Calculated properties

crystal  symmetry  theory  remark  result  measured
kieserite-type FeSO4·H2O  -  r2SCAN+D3  D3 may have made this false  K_0 55 GPa  bulk modulus 45.2 GPa (high-pressure XRD)
Pd3Si  Pnma  vdW-DF3-opt2  -  volume 14.5 A^3/atom  -
NaAsS2  P2_1/c, #14  GGA-PBEsol  -  volume 22.6 A^3/atom  volume 23.00 Å³/atom (diffraction)
calcite-type CoCO3  -  r2SCAN+D4  -  K_0 139 GPa  bulk modulus 125 GPa (calcite structure, powder, 300 K, high-pressure energy-dispersive XRD)
rock-salt EuSe  Fm-3m, #225  r2SCANh  -  theoretical smallest direct band-gap energy E_g,dir 0.51 eV  -
Cs3Nb2AsSe11  Cc, #9  r2SCAN0  -  volume 32.8 A^3/atom  volume 31.08 Å³/atom (diffraction)
cubic ZrW2O8  P2_13, #198  revPBE  -  unit-cell edge length a 9.344 Å  a = 9.158 Å (cubic)
Ba6Ge25 clathrate  -  r2SCAN0  -  unit-cell edge length a 14.564 Å  a = 14.563 Å (298 K, XRD)